Simulation summary

Calculations on B2 RuAl [Pm-3m] (biaxial ε_∥ = -2.4%, (001) plane) with MACE-MPA-0 (machine-learned potential) yield a V/N of 13.2 Å³ per atom. Experimentally, unstrained RuAl (Pm-3m) has a volume of 13.39 Å³/atom (diffraction). With PET-MAD-S 1.6 (machine-learned potential), we obtain for beta-CoGa (-4.5% (001) biaxial strain, out-of-plane dimension fixed) a ΔE vs. the undeformed cell of 64.10 meV per atom and a mean biaxial stress (tension positive) of -22.36 GPa. With PBEsol, we obtain for trigonal Cd2ZnSe3 [P3m1] (biaxial ε_∥ = -0.75%, (11-20) plane) an a-axis length of 4.171 Å, a unit-cell parameter c of 20.60 Å, a crystal density of 5.596 g cm⁻³, a nearest-neighbor distance averaged over all atoms of 2.531 Å, a minimum first-shell coordination distance d_min of Zn of 2.437 Å and a d_max from Zn to its first coordination shell of 2.519 Å. With PBE, we obtain for rock-salt PbTe a theoretical direct band gap of 0.800 eV. When it is measured, the smallest direct gap is 0.32 eV (rocksalt, 300 K). Calculations on BaIrAgIn2 [I4mm] (-0.5% uniaxial strain along [110]) with PET-MAD-S 1.6 (machine-learned potential) yield a V/N of 25.1 Å³ per atom. Calculations on trigonal Ge2SbScTe5 [P3m1] with PBE0 yield a theoretical band gap of 1.27 eV. Calculations on Fe2Ni5 [R-3m] (+1.5% biaxial strain in the (11-20) plane) with EAM (force field) yield a ΔE vs. the undeformed cell of 5.381 meV per atom and a mean biaxial stress (tension positive) of 4.888 GPa. With PBEsol, we obtain for InGaNAs [Pmm2] (-2% biaxial strain in the (100) plane) (remark: doubtful) a ΔE vs. the undeformed cell of 6.380 meV per atom. With PBE, we obtain for orthorhombic CdZnSnO4 [Pmma] an a-axis length of 6.268 Å, a cell length b of 3.306 Å, a unit-cell parameter c of 9.071 Å, a crystal density of 6.368 g cm⁻³, a nearest-neighbor distance averaged over all atoms of 2.061 Å and a minimum first-shell coordination distance d_min of Sn of 2.003 Å. Calculations on hexagonal AgCNS [P63mc] with PBE yield a lowest zone-centre optic mode frequency (negative when imaginary) of 15.56 cm^-1. Calculations on hexagonal LiInO2 [P-6m2] with MACE-MPA-0 (machine-learned potential) yield a formation energy per atom of -1.80 eV/atom. With PBEsol, we obtain for tetragonal PbCaHf2O6 [P4/mmm] an a-axis length of 5.777 Å, a unit-cell parameter c of 4.084 Å, a crystal density of 8.533 g cm⁻³, a nearest-neighbor distance averaged over all atoms of 2.208 Å, a minimum first-shell coordination distance d_min of Ca of 2.858 Å and a d_max from Ca to its first coordination shell of 2.888 Å. With LDA, we obtain for a freestanding sheet of VSnS4 (both in-plane lattice constants changed by -0.75%) (remark: doubtful) an E_vac − E_F of 5.98 eV. Calculations on W3NbS7Se [P3m1] (+2% biaxial strain in the (0001) plane) with r²SCAN+D3(BJ) yield an a-axis length of 3.288 Å, a unit-cell parameter c of 24.62 Å, a crystal density of 6.829 g cm⁻³, a nearest-neighbor distance averaged over all atoms of 2.446 Å, a minimum first-shell coordination distance d_min of S of 2.422 Å and a d_max from S to its first coordination shell of 2.460 Å. Calculations on monoclinic IrPt5GeSi5 [Pm] with PET-OMat-S (machine-learned potential) yield a formation energy per atom of -0.56 eV/atom. Calculations on orthorhombic CdGa2As2 [Cmmm] (pressure: 6 GPa) with PBE+D3(BJ) (remark: doubtful) yield a density of states N(E) averaged over approximately E_F ± 0.2 eV of 0.380 states/eV per atom. With PBE, we obtain for orthorhombic HfTiSi2 [Pmc21] (biaxial ε_∥ = +2%, (001) plane) a d_max from Ti to its first coordination shell of 2.806 Å and an ε_⊥ (normal to the (001) plane) of -1.659 %. Calculations on hexagonal ScP [P63/mmc] with r2SCAN (remark: doubtful: it includes the strain energy of another functional's geometry) yield a formation energy per atom of -1.49 eV/atom. As measured, ScP (Fm-3m) has a formation enthalpy of -343 kJ/mol, or -1.78 eV/atom (298 K, Knudsen effusion at 1767-2209 K). Calculations on InP (+1% (001) biaxial strain, out-of-plane dimension fixed) with GW (G0W0 from PBE) yield a theoretical direct band gap of 0.741 eV. Experimentally, unstrained InP (zincblende, F-43m) has a band gap of 1.34 eV (300 K). Calculations on rock-salt LaP [Fm-3m] with PBEsol yield an a-axis length of 5.977 Å, a crystal density of 5.285 g cm⁻³, a nearest-neighbor distance averaged over all atoms of 2.988 Å, a minimum first-shell coordination distance d_min of P of 2.988 Å and a d_max from P to its first coordination shell of 2.988 Å. As measured, LaP (Fm-3m) has a = 6.035 Å (B1) and a density of 5.22 g/cm³. With PBEsol, we obtain for wurtzite ZnS [P63mc] a V/N of 19.2 Å³ per atom. Experiment gives ZnS (P63mc) a volume of 19.81 Å³/atom (diffraction). With PBE+D3(BJ), we obtain for orthorhombic AlBNSb [Pmm2] a formation energy per atom of 0.08 eV/atom. With PBEsol, we obtain for tetragonal BeCd3O4 [I-42m] a reciprocal of the direction-averaged inverse hole effective mass of 1.512 mₑ. With PBE, we obtain for tetragonal CaPbTi2O6 [P4/mmm] an a-axis length of 3.923 Å, a unit-cell parameter c of 7.859 Å, a crystal density of 6.028 g cm⁻³ and a nearest-neighbor distance averaged over all atoms of 2.111 Å.